Computed values

monoclinic LuScSi2O7 (space group C2) by r2SCAN → atomic volume 12.0 Å³ per atom
orthorhombic PdPtSe2 (space group Pmmm) by r2SCAN → atomic volume 21.8 Å³ per atom
hexagonal LiMnBO3 (space group P-6) by r2SCAN+U → atomic volume 10.1 Å³ per atom [experiment: volume = 10.11 Å³/atom (diffraction)]
tetragonal CsLiTe (space group P4/nmm) by r2SCAN → atomic volume 35.6 Å³ per atom